Zr3Mg [Pmmm] (on the lattice of Zr3Zn) was studied in r²SCAN-L, where its density of states within about 0.2 eV of the Fermi level equals 1.014 states/eV per atom.
Within DFT-PBEsol, orthorhombic Y2Ni2Ga [Immm, No. 71] (biaxially strained by -1.5% in the (001) plane) is found to have a density of states within about 0.2 eV of the Fermi level of 0.754 states/eV per atom, an energy relative to the unstrained cell of 3.864 meV/atom and a mean in-plane stress, positive in tension of -2.290 GPa.
Within vdW-DF3-opt2, Cu3AsSe4 [P-43m] (at 1.5 GPa) is found to have a density of states within about 0.2 eV of the Fermi level of 0.425 states/eV per atom.
Within DFT-r2SCAN, orthorhombic Ca3Cd2 [Immm, No. 71] is found to have a density of states within about 0.2 eV of the Fermi level of 0.770 states/eV per atom, a Drude plasma energy (mean over directions) of 4.680 eV and a resistivity times mean free path, ρλ (mean over directions) of 14.40 10⁻¹⁶ Ω m².
Within AM05, TiW2 [Fd-3m] is found to have a density of states within about 0.2 eV of the Fermi level of 0.431 states/eV per atom and an energy relative to the P-3m1 structure of 118.1 meV/atom.
Within DFT-HSE06, tetragonal YRu2Ga2C [P4/mmm, No. 123] is found to have a density of states within about 0.2 eV of the Fermi level of 0.416 states/eV per atom, a shear modulus (Hill average) of 103.2 GPa, a Young's modulus (Hill average) of 259.0 GPa, an elastic constant C11 of 389.0 GPa, an elastic constant C12 of 133.6 GPa and an elastic constant C13 of 83.33 GPa.
tetragonal LaRu2SiAs [I4mm, No. 107] (biaxially strained by -1% in the (001) plane) was studied in DFT-HSE06, where its density of states within about 0.2 eV of the Fermi level equals 0.343 states/eV per atom.
Within DFT-r2SCAN, MgScTi [P3m1] (on the lattice of MgScZr) is found to have a density of states within about 0.2 eV of the Fermi level of 1.062 states/eV per atom, a mean Fermi velocity of 1.599 10⁵ m/s, a Drude plasma energy (mean over directions) of 2.054 eV, a Drude plasma energy (in the basal plane) of 2.387 eV, a Drude plasma energy (along c) of 1.123 eV and a resistivity times mean free path, ρλ (mean over directions) of 23.71 10⁻¹⁶ Ω m².
Within DFT (LDA), MnPt [Pmma] (remark: not the ground state; doubtful: it relaxed to a cell whose proportions differ from the given one's by over 8%) is found to have a density of states within about 0.2 eV of the Fermi level of 1.528 states/eV per atom, a mean Fermi velocity of 2.350 10⁵ m/s, a spin polarisation near the Fermi level of 20.90 % and a largest spin moment on one atom of 0.421 μB. Experimentally, MnPt (P4/mmm) has an ordered moment of 4.3 μB (for Mn, neutron diffraction).
LiAg [R-3m] was studied in BEEF-vdW, where its density of states within about 0.2 eV of the Fermi level equals 0.333 states/eV per atom and its mean Fermi velocity equals 10.27 10⁵ m/s.
D03 Fe3Ge ((110) in-plane biaxial strain of +3%, no out-of-plane cell relaxation) was studied in r²SCAN+rVV10, where its density of states within about 0.2 eV of the Fermi level equals 0.797 states/eV per atom, its mean Fermi velocity equals 3.331 10⁵ m/s, its spin polarisation near the Fermi level equals -54.85 % and its largest spin moment on one atom equals 2.738 μB. As measured, unstrained Fe3Ge (Pm-3m) has an ordered moment of 2.2 μB (for Fe, magnetization and Mossbauer spectroscopy).
hexagonal Ti2Si [P-62m, No. 189] was studied in TPSS, where its density of states within about 0.2 eV of the Fermi level equals 0.560 states/eV per atom.